Simulation summary

WC run on K2Hg2BiSb (P-6m2), at 2 GPa finished: volume = 31.5 Å³/atom
rVV10 run on WMo3O12 (Pm), +0.75% uniaxial strain along [100] finished: volume = 12.9 Å³/atom
PET-MAD-S 1.6 (machine-learned potential) run on Y3BiO4Se2 (Amm2), +0.5% biaxial strain in the (010) plane finished: volume = 18.0 Å³/atom
PBE+D3(BJ) run on Nb2S2SeTe (P3m1) finished: volume = 20.7 Å³/atom
LDA run on Hf3Cu4Ge2 (P-62m), +3.6% uniaxial strain along [11-20] finished: volume = 14.9 Å³/atom
GFN1-xTB (tight binding) run on Ga3AlO6 (Cm) finished: volume = 11.1 Å³/atom
GGA-PBE run on VTaGe2Si2 (C2) finished: volume = 14.9 Å³/atom
non-SCC DFTB (tight binding) run on SiO2 (I4/mmm), at 6 GPa finished: volume = 16.0 Å³/atom; vs experiment: SiO2 (P3221) at ambient pressure: volume = 13.03 Å³/atom (diffraction)
GGA-PBEsol run on half-Heusler YPtBi finished: volume = 24.5 Å³/atom
PET-OMat-S (machine-learned potential) run on WMoN2 (Pmm2) finished: volume = 10.3 Å³/atom
SevenNet-0 (machine-learned potential) run on InGaPAs (I2_12_12_1), -1.5% uniaxial strain along [010] finished: volume = 24.7 Å³/atom
PET-MAD-S 1.6 (machine-learned potential) run on CuGaPCl (R3m), +4.5% uniaxial strain along [0001] finished: volume = 20.8 Å³/atom
GGA-PBEsol run on Sn5Si3 (P3m1), -1.5% biaxial strain in the (0001) plane finished: volume = 27.9 Å³/atom
PET-MAD-S 1.6 (machine-learned potential) run on HgCdTe2 (R-3m) finished: volume = 28.4 Å³/atom
r²SCAN run on L11 PtPd (R-3m) finished: volume = 15.1 Å³/atom
PET-OMAD-S (machine-learned potential) run on GaSe (P63/mmc), +1% biaxial strain in the (11-20) plane finished: volume = 20.7 Å³/atom; vs experiment: unstrained GaSe (P-6m2): volume = 24.14 Å³/atom (diffraction)
r²SCAN run on PdNiGeSi (Pm), +1.6% uniaxial strain along [100] finished: volume = 14.0 Å³/atom
GGA-PBE run on TmNi2B2C (I4/mmm) finished: volume = 10.8 Å³/atom
LDA run on FeSe (P4/nmm) (remark: doubtful) finished: volume = 17.1 Å³/atom; vs experiment: volume = 19.66 Å³/atom (295 K, diffraction)
SevenNet-l3i5 (machine-learned potential) run on Ti6BiSb (P-6m2) finished: volume = 18.3 Å³/atom
LDA run on wurtzite GaP (P63mc), +2.4% uniaxial strain along [11-20] finished: volume = 20.0 Å³/atom; vs experiment: unstrained GaP (F-43m): volume = 20.24 Å³/atom (diffraction)
SevenNet-l3i5+D3(BJ) (machine-learned potential) run on BaSrZrHfO6 (Pmmm), at 10 GPa finished: volume = 13.8 Å³/atom
GGA-PBE run on YScAlN3 (Pm) finished: volume = 11.8 Å³/atom
MEAM (force field) run on MnNi4Co5 (P3m1), +3% uniaxial strain along [1-100] finished: volume = 11.3 Å³/atom